Crystal  Space group  System  Theory  Theoretical band gap by G0W0 to which the spectrum is moved [eV]  observed
Br4Cs2I2Sn  I4/mmm  gap: G0W0, wavelength: 450, thickness: 500  G₀W₀@r2SCAN  2.59  Br4Cs2I2Sn (alloy, Fm-3m): band gap 1.63 eV (film, from diffuse reflectance spectra)